* InBiS2 (No. 12): LDA density of states within about 0.4 eV of the Fermi energy 0.144 states/eV per atom
* Ba4Hf3O10 (I4/mmm), at 8 GPa: PBEsol (remark: without LO-TO splitting) maximum zone-center phonon frequency (no LO-TO splitting) 763 cm^-1
* zinc monoxide (ZnO), [0001]–[11-20] shear strain: +1.5%: Tersoff (force field) ΔE vs. the undeformed cell 0.359 meV atom⁻¹, shearing stress (τ) 0.630 GPa
* In6P4AsSb (No. 156): GFN1-xTB (tight binding) (remark: without LO-TO splitting) maximum zone-center phonon frequency (no LO-TO splitting) 349 cm^-1
* Hf2GeN4 (No. 122), uniaxially strained by +2.4% along [001], zero transverse strain: LDA ΔE vs. the undeformed cell 6.243 meV atom⁻¹, uniaxial stress σ (positive in tension) 6.797 GPa
* InAl3N2P2 (No. 156): r²SCAN volume per atom 17 Å³ per atom
* Ga3AlAsN3 (Pm): TM calculated band gap Eg 0.0 eV
* YAgO (P4/nmm): HSE06 (remark: without LO-TO splitting) maximum zone-center phonon frequency (no LO-TO splitting) 542 cm^-1
* La2Te2S (No. 166): vdW-DF2 (remark: without LO-TO splitting) maximum zone-center phonon frequency (no LO-TO splitting) 198 cm^-1
* Zr4In2BN (No. 164): r²SCAN density of states within about 0.2 eV of the Fermi energy 0.381 states/eV per atom
* MgZn2O3 (No. 44): PBEsol lowest Γ-point phonon frequency excluding acoustic modes (imaginary reported as negative) 114.9 cm^-1, mean κ_lat (T = 300 K) 31.68 W/m-K, average lattice thermal conductivity of the isotopically pure crystal at room temperature 34.15 W/m-K
* antifluorite Na2Se (Fm-3m): PET-OMAD-S (machine-learned potential) volume per atom 26 Å³ per atom [experiment: volume = 26.31 Å³/atom (diffraction)]
* SiSn (No. 186), -1% (0001) biaxial strain: PBEsol ΔE vs. the undeformed cell 2.460 meV atom⁻¹, average in-plane stress (tensile positive) -1.486 GPa
* In2Al5P3As4 (No. 160): HSE06 electron effective mass m* 0.33 m_0
* niobium monoarsenide (NbAs) (No. 109), +2% (110) biaxial strain: r²SCAN ΔE vs. the undeformed cell 16.27 meV atom⁻¹, average in-plane stress (tensile positive) 7.038 GPa
* RbVTe3 (No. 20): HSE06 E_form -0.6 eV/atom
* Nb2Ir3Pt3 (No. 69): r²SCAN-L E_form -0.6 eV/atom
* TiInSeS (No. 160), keeping the ZrInSeS lattice: PBEsol density of states within about 0.2 eV of the Fermi energy 0.712 states/eV per atom, average Fermi velocity 2.987 10⁵ m/s
* Sc2RuMg2 (No. 139): PET-OMat-S (machine-learned potential) volume per atom 21 Å³ per atom
* K2NaZnF6 (No. 225): rMS-RPBEl volume per atom 16 Å³ per atom
* NaGaBr3 (No. 12): vdW-DF3-opt1 calculated band gap Eg 3.0 eV
* TaAu5 (No. 12): r²SCAN volume per atom 18 Å³ per atom
* fluorite-type SrCl2 (Fm-3m): MACE-MPA-0+D3(BJ) (machine-learned potential) lowest Γ-point phonon frequency excluding acoustic modes (imaginary reported as negative) 135.1 cm^-1
* Cu2NiPt (No. 123): r²SCAN density 12.92 g/cc, average nearest-neighbor distance 2.571 angstrom, a 3.637 angstrom, cell parameter along the c axis 3.702 angstrom, average Pt-site bond length (12 nearest neighbors) 2.587 angstrom
* Ca3SbBr3 (Pm-3m): r²SCAN lowest Γ-point phonon frequency excluding acoustic modes (imaginary reported as negative) 48.56 cm^-1
* SrTiN2 (No. 122): optB88-vdW bulk elastic modulus 100 GPa
* SrCaAu2As2 (Imm2): SevenNet-l3i5 (machine-learned potential) volume per atom 24 Å³ per atom
* Sc2AsSe (No. 59): PET-OMAD-S (machine-learned potential) (remark: without LO-TO splitting) maximum zone-center phonon frequency (no LO-TO splitting) 266 cm^-1
* Li2MgHgF6 (R3), +3% uniaxial strain along [0001]: HSE06 calculated Eg^dir 5.100 eV
* yttrium sulfofluoride (YSF) (No. 187), keeping the YSeF lattice: r²SCAN calculated Eg^dir 2.307 eV
* In4GaSb5 (Imm2), +2.4% biaxial strain in the (001) plane: PBEsol volume per atom 34 Å³ per atom
* Ga2Al2P3Sb (No. 160), [0001]–[1-100] shear strain: +4.5%: PBEsol ΔE vs. the undeformed cell 5.012 meV atom⁻¹, shearing stress (τ) 1.640 GPa